Computed values

Task: estimate the PET-OMAD-S (machine-learned potential) result for zincblende gallium(III) phosphide [F-43m] (2 GPa).
Answer: bulk modulus K 87 GPa
Measurements on GaP (zincblende, F-43m) at ambient pressure find a bulk modulus of 87.4 GPa (EXAFS).

Q: What does DFT-PBEsol give for wurtzite aluminum nitride [P63mc]?
A: The bulk modulus K is 202 GPa.
Experimentally, AlN (P63mc) has a bulk modulus of 209 GPa (wurtzite, ultrasonics).

Task: estimate the DFT-PBEsol result for tetragonal ZnSrPF [P4/nmm].
Answer: bulk modulus K 66 GPa

Task: estimate the PET-OMat-S (machine-learned potential) result for tetragonal WGeSi [P4/nmm].
Answer: bulk modulus K 177 GPa

Task: estimate the DFT-PBE result for cubic Cu4Br3Cl [P-43m].
Answer: bulk modulus K 43 GPa

Task: estimate the DFT-PBEsol result for perovskite potassium trifluorozincate (3 GPa).
Answer: bulk modulus K 94 GPa
Experiment gives KZnF3 (cubic perovskite, Pm-3m) at ambient pressure a bulk modulus of 79.97 GPa (295 K, adiabatic, from single-crystal elastic constants, ultrasonic pulse).

Q: What does DFT-PBEsol give for β-AgLi [Pm-3m]?
A: The bulk modulus K is 51 GPa.

Q: What does DFT-PBEsol give for rhombohedral Al2TaB6 [R-3m]?
A: The bulk modulus K is 229 GPa.

Q: What does PET-OMAD-S (machine-learned potential) give for sulvanite Cu3NbTe4 [P-43m]?
A: The bulk modulus K is 34 GPa.

Task: estimate the SevenNet-l3i5 (machine-learned potential) result for tetragonal Zn2CuO3 [I4/mmm].
Answer: bulk modulus K 175 GPa

Task: estimate the PET-OMAD-S (machine-learned potential) result for trigonal ZnMgSe2 [P3m1].
Answer: bulk modulus K 53 GPa

Q: What does DFT-r2SCAN give for hexagonal NiSe [P63/mmc]?
A: The bulk modulus K is 125 GPa.

Task: estimate the DFT-PBEsol result for GaAl3As4 [R3m].
Answer: bulk modulus K 72 GPa

Task: estimate the DFT-PBEsol result for orthorhombic WNbSi4 [Cmmm].
Answer: bulk modulus K 207 GPa

Q: What does DFT (LDA) give for NiCuAl2 [P4/mmm]?
A: The bulk modulus K is 165 GPa.

Task: estimate the DFT-r2SCAN result for tetragonal VTi2C2N [I4mm].
Answer: bulk modulus K 290 GPa

Q: What does PET-OMat-S (machine-learned potential) give for orthorhombic W2TaNb [Cmm2]?
A: The bulk modulus K is 229 GPa.

Task: estimate the DFT-r2SCAN result for NaCl-type strontia.
Answer: bulk modulus K 94 GPa
In experiments on it, the bulk modulus is 91.21 GPa (rock salt, single crystal, 298 K, adiabatic, ultrasonic pulse).

Q: What does PET-OMAD-S (machine-learned potential) give for orthorhombic osmium disulfide [Pnnm]?
A: The bulk modulus K is 170 GPa.

Task: estimate the DFT-PBE result for NiH [Fm-3m].
Answer: bulk modulus K 200 GPa
In the lab, it shows a bulk modulus of 191 GPa (gamma2, fcc metal lattice with octahedral H (rocksalt), powder, 300 K, x-ray diffraction equation of state).

Q: What does DFT (LDA) give for hexagonal Cu2La [P6/mmm] (in the LaGa2 lattice)?
A: The bulk modulus K is 43 GPa.

Task: estimate the DFT-r2SCAN result for NbVC [P3m1].
Answer: bulk modulus K 231 GPa

Task: estimate the DFT-PBEsol result for alpha-germanium monotelluride.
Answer: bulk modulus K 44 GPa
Experiment gives GeTe (R3m) a bulk modulus of 35 GPa (synchrotron powder XRD in a diamond anvil cell).

Task: estimate the DFT-PBEsol result for tetragonal PTO [P4mm] (+1.5% (001) biaxial strain).
Answer: bulk modulus K 100 GPa
In the lab, unstrained PbTiO3 (P4mm) shows a bulk modulus of 81.56 GPa.

Task: estimate the DFT-PBEsol result for Zn2SSe [P-4m2] (+3% biaxial strain in the (001) plane).
Answer: bulk modulus K 65 GPa

Task: estimate the DFT-PBEsol result for rhombohedral sodium titanium disulfide [R-3m].
Answer: bulk modulus K 68 GPa

Q: What does PET-OMat-S (machine-learned potential) give for cubic Al2AgCo [Fm-3m]?
A: The bulk modulus K is 129 GPa.

Task: estimate the MACE-MPA-0 (machine-learned potential) result for WRhCo2 [P4/mmm].
Answer: bulk modulus K 279 GPa

Q: What does PET-OMAD-S (machine-learned potential) give for ZrNi2Si2 [I4/mmm]?
A: The bulk modulus K is 167 GPa.

Q: What does DFT-PBEsol give for cubic cesium hexafluorogermanate [Fm-3m]?
A: The bulk modulus K is 17 GPa.

Task: estimate the DFT-PBEsol result for AuCd-type PtMo.
Answer: bulk modulus K 307 GPa

Q: What does DFT-PBEsol give for wurtzite indium(III) nitride (uniaxial strain ∥ [0001]: -1%)?
A: The bulk modulus K is 137 GPa.
Measurements on unstrained InN (wurtzite, P63mc) find a bulk modulus of 140 GPa (X-ray).